Simulation summary

- orthorhombic-I HfO2 (Pbca), +4.5% shear strain between [001] and [010]: r2SCAN average nearest-neighbor distance 2.060 Å, minimum first-shell coordination distance d_min of Hf 2.017 Å, first-shell Hf bond distance (max.) 2.225 Å
- ZrVMo2N4 (P-1, no. 2): HSE06 (remark: doubtful: it includes the strain energy of another functional's geometry) energy relative to the P2/m ordering with 44% unlike pairs -37.01 meV/atom
- Ga2Te5 (Cmc2_1, no. 36), uniaxial strain ε = -0.8% along [100]: GW (G0W0@r2SCAN) computed E_g^dir 1.537 eV [measured: Ga2Te5 (I4/m): smallest direct gap 1.36 eV (film, optical absorption corrected for scattering)]
- Cr2B (I4/mcm), +2% biaxial strain in the (001) plane, other dimensions held: HSE06 computed E_gap 0.00 eV [measured: unstrained Cr2B (tetragonal, I4/mcm): band gap 0 eV (metallic, no gap)]
- VZr3S7Se (P3m1, no. 156): HSE12s magnetization M 0.08 μB/atom
- SrCaTi2O6 (Pmn2_1, no. 31), in the unit cell of SrCaZr2O6: r2SCAN average nearest-neighbor distance 2.013 Å, average of the 6 shortest interatomic distances from the Ti site 2.069 Å
- Heusler FeCo2Ge (Fm-3m, no. 225), -1% (110) biaxial strain: r2SCAN volume per atom 11.4 Å³/atom
- CrRhPd6 (P4/mmm): PBEsol (remark: doubtful) computed E_gap 0.00 eV
- CaCr2S4 (P2/m, no. 10), ↑↑ spin arrangement: HSE06 computed E_gap 1.84 eV
- CaFeOSe (P21): r2SCAN magnetization M 0.00 μB/atom
- CaSnCd2O4 (P1, no. 1): HSE06 (remark: doubtful: it includes the strain energy of another functional's geometry) formation enthalpy -1.53 eV/atom
- Ga2Al3P5 (Cm, no. 8), uniaxial strain ε = +0.75% along [100]: r2SCAN first-shell Al bond distance (max.) 2.376 Å, average transverse strain -0.149 %
- Al3Cu7 (Cm, no. 8), in the unit cell of Ni3Cu7: HSE06 computed E_gap 0.00 eV
- FeNiCu2 (I-4m2, no. 119), in the unit cell of FePtCu2: r2SCAN magnetization M 1.00 μB/atom
- TiCr2Ga5 (I4/mmm): r2SCAN (remark: not the ground state) volume per atom 15.2 Å³/atom
- Sr2NiPtO6 (P-3m1, no. 164): PBEsol (remark: doubtful) static dielectric constant κ 19.4